[DFT-LDA] Ag2Cu3Se4 [#215], (001)-plane biaxial strain: -1.6% (remark: doubtful): density of states within about 0.2 eV of the Fermi energy = 0.717 states/eV per atom
[DFT (PBE)] K2Li2Ta3NbO12 [#146] (remark: doubtful: it includes the strain energy of another functional's geometry): ΔEf = -2.65 eV atom⁻¹
[DFT (PBEsol)] calcium zirconate [#99], using the PbZrO3 cell parameters (remark: doubtful): direction-averaged hole mass mh (harmonic mean) = 1.642 mₑ
[SevenNet-l3i5 (machine-learned potential)] ordered Ge0.75Sn0.25 [#186]: ΔEf = 0.03 eV atom⁻¹
[PET-MAD-S 1.6 (machine-learned potential)] Ti2Nb2CN3 [#139]: mean atomic volume = 10.4 Å3/atom
[GFN1-xTB (tight binding)] AlB3N3P [#8], (001)-plane biaxial strain: +2%: electron effective mass = 1.22 mₑ
[r2SCAN meta-GGA] Ru3Pd2Ge2Si3 [#65], at a pressure of 3 GPa: longest Si–neighbour distance in the first coordination sphere = 2.610 Å, volumetric strain = -1.364 %
[PET-OMat-S (machine-learned potential)] HfCrGa4 [#47]: GH = 31.03 GPa, modulus of elasticity (Hill average) = 82.34 GPa, ν_VRH = 0.327, vL (polycrystal) = 3.775 km s⁻¹, vt (polycrystal) = 1.915 km s⁻¹, θD from the mean sound velocity = 250.2 K
[rev-vdW-DF2] InBN2 [#187]: density = 5.311 g/cm^3, average nearest-neighbour interatomic distance = 1.901 Å, cell length a = 3.292 Å, c lattice constant = 5.118 Å, mean In-site bond distance (CN = 3) = 1.901 Å
[MACE-MPA-0 (machine-learned potential)] ordered Ta1.5Nb1.5Pb [#155] (remark: without LO-TO splitting): maximum zone-center phonon frequency (no LO-TO splitting) = 136 cm^-1
[DFT-LDA] CuSn3O4 [P4mm], +1.6% biaxial strain in the (001) plane: calculated band gap Eg = 0.00 eV
[DFT (PBE)] Ga3Al2As4P [#160]: mean atomic volume = 23.0 Å3/atom
[DFT-LDA] ordered PbS0.5Se0.5 [#123]: compression modulus = 62 GPa
[GFN1-xTB (tight binding)] wurtzite copper(I) chloride [#186]: GH = 12.32 GPa, modulus of elasticity (Hill average) = 34.55 GPa, single-crystal elastic constant C11 = 75.21 GPa, single-crystal elastic constant C12 = 51.58 GPa, single-crystal elastic constant C13 = 48.32 GPa [experiment: CuCl (F-43m): Young's modulus 24.8 GPa; CuCl (zincblende, F-43m): shear modulus 8.78 GPa (Hill average from single-crystal stiffnesses, ultrasonic pulse)]
[DFT (PBE)] RbKHgO2 [I4mm], +2.4% uniaxial strain along [001] (remark: doubtful): shortest O–X distance (X in the first shell) = 2.008 Å, longest O–neighbour distance in the first coordination sphere = 2.011 Å
[DFT (PBEsol)] Li8ZrO6 [#148], under +3.6% shear between [11-20] and [1-100]: average nearest-neighbour interatomic distance = 1.925 Å, shortest Li–X distance (X in the first shell) = 1.859 Å, longest Li–neighbour distance in the first coordination sphere = 2.646 Å
[PET-OMat-S (machine-learned potential)] RuNi2Ge [#225]: mean atomic volume = 12.5 Å3/atom
[r2SCAN meta-GGA] HfZrSe4, sheet, on the lattice of HfZrS4: ionisation energy = 5.62 eV
[GW (G0W0 from LDA)] sodium niobate [#38]: calculated band gap Eg = 3.61 eV [experiment: NaNbO3 (Pbcm): band gap 3.4 eV (approximate typical value)]
[DFT-LDA] Ga2ScB3As6 [#156]: density of states within about 0.4 eV of the Fermi energy = 0.465 states/eV per atom
[DFT (PBE)] cesium lead bromide [#140]: total energy with respect to the Pm-3m structure = -17.56 meV atom⁻¹
[DFT-LDA] lanthanum copper oxyselenide [#129], (001)-plane biaxial strain: +2%: calculated Eg^dir = 1.309 eV [experiment: unstrained LaCuOSe (P4/nmm): band gap 2.8 eV (powder, diffuse reflectance absorption edge)]
[RPBE] ordered Hf0.25Zr0.75N [#123], (001)-plane biaxial strain: +1.2%: total density of states (TDOS) at EF = 0.315 states/eV per atom
[r2SCAN meta-GGA] RuMoN2 [#166], at a pressure of 8 GPa: cell length a = 3.165 Å, c lattice constant = 13.37 Å, density = 9.668 g/cm^3, average nearest-neighbour interatomic distance = 2.132 Å, shortest Ru–X distance (X in the first shell) = 2.123 Å, longest Ru–neighbour distance in the first coordination sphere = 2.123 Å